DFT results

## α-PbO2-type TiO2, uniaxial strain ε = -0.8% along [001]
DFT-PBE results
lowest optical phonon frequency at Γ (imaginary shown as negative): 134.5 cm⁻¹

## ZrTaPtZn [P4mm]
DFT-PBEsol results
cell volume per atom: 17 Å^3/atom

## GeSnO4 [Pmn2_1]
DFT-PBEsol results
directional harmonic mean hole mass ⟨1/mh*⟩⁻¹: 1.417 mₑ

## Mn6GaSn [P-6m2], spins alternating (0001) planes
AM05 results
net spin moment: 0.1 μB/atom

## NaH2AlCO5 [Imma], uniaxial strain ε = +2% along [001]
DFT-PBEsol results
remark: doubtful
directional harmonic mean hole mass ⟨1/mh*⟩⁻¹: 5.234 mₑ

## SnCd3Se2Te2 [Pm]
DFT (LDA) results
remark: doubtful
average DOS within approximately ±0.2 eV of the Fermi level: 0.239 states/eV per atom

## Sc3InGaN5 [I4mm], uniaxial strain ε = +0.5% along [001]
DFT-PBEsol results
strain energy Es: 0.189 meV atom⁻¹
axial stress under uniaxial loading (tensile positive): 1.276 GPa

## NaZnCO3F [P-6m2], at 2 GPa
HSE06@PBE results
calculated VBM–CBM gap: 4.0 eV

## Ba3Ge2 [P4_32_12], lattice parameters set to Ba3Sn2 values
DFT-PBEsol results
remark: doubtful: the gap is so narrow that the bands may be inverted
directional harmonic mean hole mass ⟨1/mh*⟩⁻¹: 0.745 mₑ

## CsRbPtI6 [F-43m], -0.8% biaxial strain in the (111) plane
HSE06@PBE results
calculated min. direct gap: 1.194 eV

## HfZrS4 [P-3m1], uniaxial strain ε = -3% along [1-100]
PBE+D3(BJ) results
lattice constant a: 3.540 Å
cell length c: 23.03 Å
density ρ: 5.190 g/cm³
mean nearest-neighbour (NN) spacing: 2.522 Å
min. Zr–1NN distance: 2.530 Å
distance from zirconium to the furthest atom in its first coordination sphere: 2.552 Å

## CaF2 [P4/mmm]
DFT (LDA) results
remark: doubtful: it includes the strain energy of another functional's geometry
energy relative to the Pnma phase: 215.5 meV atom⁻¹

## WVO4 [Cmmm], spins alternating (010) planes
DFT-PBE results
average DOS within approximately ±0.4 eV of the Fermi level: 0.544 states/eV per atom
largest local magnetic moment (spin contribution): 1.567 Bohr magnetons
energy difference E − EFM (reference initialized as FM): 33.26 meV per V atom

## Ta [Fm-3m]
DFT-r2SCAN results
remark: doubtful: the cell is unstable against strain in DFT
C11: 129.8 GPa
C12: 233.3 GPa
C44: 82.70 GPa

## Mn2SSe [P-6m2], pressurized to 20 GPa
DFT-PBEsol results
⟨vF⟩: 2.621 10⁵ m/s
largest local magnetic moment (spin contribution): 1.957 Bohr magnetons

## Hf2TiVO8 [C2/m], -0.8% biaxial strain parallel to (001)
DFT-PBEsol results
distance from oxygen to the furthest atom in its first coordination sphere: 2.076 Å
lattice strain Δd/d0 of the (001) planes: 1.037 %

## Rb2Mn3PdO6 [R3m]
PBE+U results
largest local magnetic moment (spin contribution): 3.750 Bohr magnetons

## GaAl [C2/m], +3% biaxial strain parallel to (001)
LAK results
remark: doubtful: the k-mesh, or the interpolation on it, may be too coarse
average DOS within approximately ±0.2 eV of the Fermi level: 0.346 states/eV per atom

## Sr2RuNbO6 [P4/mmm], -1.6% biaxial strain parallel to (110)
DFT-PBE results
lattice constant a: 4.027 Å
cell length c: 7.846 Å
density ρ: 6.073 g/cm³
mean nearest-neighbour (NN) spacing: 2.123 Å
min. Nb–1NN distance: 1.930 Å
distance from niobium to the furthest atom in its first coordination sphere: 2.014 Å

## HgZn3S2Se2 [Amm2], +1% biaxial strain parallel to (010)
DFT-PBEsol results
cell volume per atom: 22 Å^3/atom

## BAl2N3 [P3m1], pressurized to 6 GPa
DFT-PBEsol results
(V − V0)/V0: -2.461 %

## Ga2SeS, two-dimensional crystal, strained +1% along both in-plane axes
RPBE results
remark: doubtful
VBM depth below vacuum: 5.9 eV

## AgInPCl [P3m1], +3% biaxial strain parallel to (10-10)
DFT-PBE results
remark: without LO-TO splitting
maximum zone-center phonon frequency (no LO-TO splitting): 310 cm⁻¹

## FePtNi2 [Pmmm], +2.4% biaxial strain in the (001) plane
AM05 results
average DOS within approximately ±0.2 eV of the Fermi level: 1.155 states/eV per atom
⟨vF⟩: 2.509 10⁵ m/s
spin polarization around the Fermi energy: -60.97 %
largest local magnetic moment (spin contribution): 2.859 Bohr magnetons

## ThCu2 [P6/mmm]
PET-OMat-S (machine-learned potential) results
B0: 95 GPa

## delta-AuSn
PBE+D3(BJ) results
C13: 60.72 GPa
C33: 157.3 GPa
C44: 29.70 GPa
Voigt-Reuss-Hill Poisson ratio ν_VRH: 0.380
isotropic aggregate VP: 3.170 km s⁻¹
polycrystalline transverse sound velocity: 1.397 km s⁻¹
observed: Poisson's ratio 0.3 (hexagonal, resonance)

## CsCl-type SiRu [Pm-3m], +1.6% biaxial strain in the (001) plane
DFT-PBEsol results
density ρ: 8.509 g/cm³
mean nearest-neighbour (NN) spacing: 2.540 Å
min. Ru–1NN distance: 2.540 Å
distance from ruthenium to the furthest atom in its first coordination sphere: 2.540 Å
lattice strain Δd/d0 of the (001) planes: -0.820 %
observed: unstrained SiRu (β, B2, Pm-3m): density 8.5 g/cm³

## In3Al2GaSe6, two-dimensional crystal, +2.25% uniaxial strain along the shortest lattice vector
DFT-PBE results
mean nearest-neighbour (NN) spacing: 2.577 Å
thickness t measured between outermost atomic centres: 5.113 Å
min. Se–1NN distance: 2.498 Å
distance from selenium to the furthest atom in its first coordination sphere: 2.671 Å
in-plane transverse strain: -0.525 %

## SrCaSbI [Pmmm]
DFT-PBEsol results
B0: 31 GPa

## 3C-SiC [F-43m]
PBE0 results
calculated min. direct gap: 6.442 eV
observed: smallest direct gap 6.0 eV (3C, 298 K)

## Mn2Co2OF6 [Fd-3m]
PBE+U results
cell volume per atom: 12 Å^3/atom

## Hg2Ga2SSe3, two-dimensional crystal
PET-OMAD-S (machine-learned potential) results
E_f: -0.1 eV per atom